DFT results

At the vdW-DF2 level, Fe2 Ni2 Pd3 Pt1 (Amm2) (lattice fixed to that of Fe2CoPd3Ni2) shows a density of states within about 0.2 eV of the Fermi energy of 0.819 states/eV per atom, a spin polarization P close to the Fermi level of -63.38 % and a maximum atom-resolved spin moment of 3.155 Bohr magnetons.

According to SevenNet-l3i5 (machine-learned potential), Mg2 O6 Sn1 Zr1 (P4/mmm) has an elastic modulus C44 of 44.00 GPa.

At the DFT-r2SCAN level, HfMoSi2C4 (P3m1) (-1% biaxial strain in the (0001) plane) shows a V/N of 12.2 A^3/atom.

At the rVV10 level, Cd1 Hg2 (I4/mmm) shows a V/N of 25.6 A^3/atom.

At the DFT-PBE level, Fe1 Ni1 O2 (C2/m) ((100) plane strained biaxially by -1%) shows a maximum atom-resolved spin moment of 3.340 Bohr magnetons, a strain energy per atom of 1.156 meV per atom and an average in-plane stress (tensile positive) of -1.637 GPa.

At the DFT-PBE level, Ag3 Co1 (P-6m2) shows a V/N of 16.2 A^3/atom.

According to PBE0@PBE, PbCO3 (Pnma) has a computed energy band gap of 5.07 eV. In the lab, PbCO3 (Pnma) shows a band gap of 4.4 eV.

According to DFT-HSE06, wurtzite indium(III) arsenide (P6_3mc) ((0001) plane strained biaxially by -2%) has a computed direct band gap of 0.280 eV. In experiments on InAs (wurtzite, P63mc), the band gap is 0.48 eV (nanostructure, 10 K, polarized photocurrent spectroscopy).

According to DFT-PBEsol, Bi1 In1 Ni4 (P-6m2) (at 8 gigapascals) has a density of states within about 0.2 eV of the Fermi energy of 0.676 states/eV per atom.

According to SevenNet-0 (machine-learned potential), Hg5 Mg1 S3 Se3 (P3m1) has a compression modulus of 45 GPa.

At the PBE+U level, Fe1 O3 Rb1 Sr1 (Cmce) shows a maximum atom-resolved spin moment of 4.110 Bohr magnetons.

At the PET-MAD-S 1.6 (machine-learned potential) level, ordered PbS0.5Se0.5 (P2/m) ((010) plane strained biaxially by -1%) (remark: without LO-TO splitting) shows a top zone-centre optical mode of 202 cm-1.

According to DFT-PBE, ordered Si0.5Ge0.25Sn0.25 (P3m1) (+2.25% axial strain along [11-20] at fixed cross-section) has a strain energy per atom of 4.565 meV per atom and a uniaxial stress (+ tensile, − compressive) of 2.631 GPa.

According to DFT-PBE, B2 CoTi (Pm-3m) has a V/N of 13.3 A^3/atom.

According to r²SCAN+SOC, HfO2 (hafnia) (P4_2/nmc) has a V/N of 11.1 A^3/atom. As measured, HfO2 (P21/c) has a volume of 11.53 Å³/atom (diffraction).

According to DFT-PBEsol, PbZnSe2 (R-3m) (-3.6% biaxial strain in the (0001) plane) has a lattice constant a of 3.843 Å, a c of 20.72 Å, a density of 8.094 g/cm3, an average nearest-neighbor distance of 2.727 Å, a min. Se–1NN distance of 2.632 Å and a distance from Se to its farthest first-shell neighbor of 3.012 Å.

According to rev-vdW-DF2, S6 W2 Zr1 (P-3m1) has a formation enthalpy of -0.94 eV/atom.

According to DFT-PBEsol, Cd1 S1 Se1 Zn1 (Pmm2) (at 0.5 gigapascals) (remark: doubtful) has a relative permittivity εr (electronic contribution, averaged over directions) of 7.060 and a polarization-averaged long-wavelength refractive index of 2.657.

At the DFT-PBEsol level, Ir1 Mo4 Nb2 Pt1 (Pm) (uniaxial strain ∥ [010]: -1.6%) shows a density of states within about 0.2 eV of the Fermi energy of 1.094 states/eV per atom.

At the PBE+U level, ScMn4B3O10 (Cm) shows a V/N of 10.8 A^3/atom.

According to DFT-r2SCAN, an isolated sheet of S2 Se4 Sn3 (under an in-plane biaxial strain of +1.6%) has a hole conductivity effective mass (directional harmonic mean) of 0.427 mₑ, a strain energy per atom of 5.553 meV per atom and an average in-plane stress (tensile positive) of 1.342 N/m.

At the DFT-r2SCAN level, rock-salt lanthanum arsenide (Fm-3m) ((001) plane strained biaxially by -3.6%) (remark: doubtful) shows a density of states within about 0.2 eV of the Fermi energy of 0.061 states/eV per atom.

At the SevenNet-0 (machine-learned potential) level, Au1 Ni5 Zn6 (Pmmm) ((100) plane strained biaxially by +1%) (remark: doubtful: it relaxed to a cell whose proportions differ from the given one's by over 8%) shows a strain energy per atom of 0.120 meV per atom and an average in-plane stress (tensile positive) of 0.126 GPa.

According to DFT (LDA), Al2 Ga1 In1 Se6 (Cm) has a computed direct band gap of 0.363 eV.